Calculated properties

CGePb [P3m1, #156] | PBEsol | density of states at the Fermi level 0.373 states/eV per atom
H₄O₅Zn₃ [P-3m1, #164] | rev-vdW-DF2 | density 4.520 g/cm³ | mean distance to the nearest neighbour 1.361 Å | lattice constant a 3.165 Å | mean distance from the Zn site to its 6 nearest neighbours 2.137 Å
S₂Se₄Sn₂Ti [P3m1, #156], +1% axial strain in the [11-20] direction | PBE+D3(BJ) | energy relative to the unstrained cell 0.714 meV/atom | uniaxial stress, positive in tension 0.978 GPa
Fe₃LaSi₂ [P6/mmm, #191], spin-unpolarized | r2SCAN (remark: doubtful) | density of states within about 0.4 eV of the Fermi level 1.380 states/eV per atom
CrLuO₃ [R-3c, #167] | PBE (remark: without LO-TO splitting) | top optical phonon 704 cm-1
InTe [P6₃/mmc, #194], with the lattice vectors of InSe | LDA | bulk modulus 69 GPa; vs measured: InTe (I4/mcm): bulk modulus = 28.7 GPa (high-pressure diffraction)
zinc-blende CSn | PBE | bulk modulus 124 GPa
Zr2NbRu3Si3 [Amm2], -3% uniaxial strain along [010] | PET-OMAD-S (machine-learned potential) | volume 15 Å³/atom
rhombohedral KNbO₃, relaxed from the Cc phase | MACE-MPA-0 (machine-learned potential) | energy relative to the R3m structure 0.00 meV/atom
fluorite-type MgF2 [Fm-3m] | PBEsol | density 3.439 g/cm³ | mean distance to the nearest neighbour 2.138 Å | lattice constant a 4.937 Å | mean distance from the Mg site to its 8 nearest neighbours 2.138 Å; vs measured: MgF2 (tetragonal, P42/mnm): density = 3.177 g/cm³ (single crystal, 298 K)
CdMgSSe [P3m1, #156], with the lattice vectors of MgZnSSe | LDA | theoretical smallest direct gap 1.599 eV
CrN₂Ta [P3m1, #156], spin-unpolarized | PBEsol | volume 11 Å³/atom